Calculated properties

Task: estimate the an optimally tuned hybrid with spin-orbit coupling result for wurtzite-derived Mg2SbN3 in Cmc21, orthorhombic.
Answer: theoretical energy band gap 3.11 eV

Q: What does HSE give for ordered Mg0.75Zn0.25Te in I-42m, tetragonal?
A: The theoretical energy band gap is 2.94 eV.

Task: estimate the HSE result for Tb2Ge2O7 in Fd-3m, cubic (remark: 4f levels left out).
Answer: theoretical energy band gap 5.05 eV

In experiments on Cu3SbSe3 (Pnma), the band gap is 0.95 eV (powder, 295 K, optical absorption edge).
Task: estimate the HSE06+D3 result for Cu3SbSe3 in Pnma, orthorhombic.
Answer: theoretical energy band gap 1.36 eV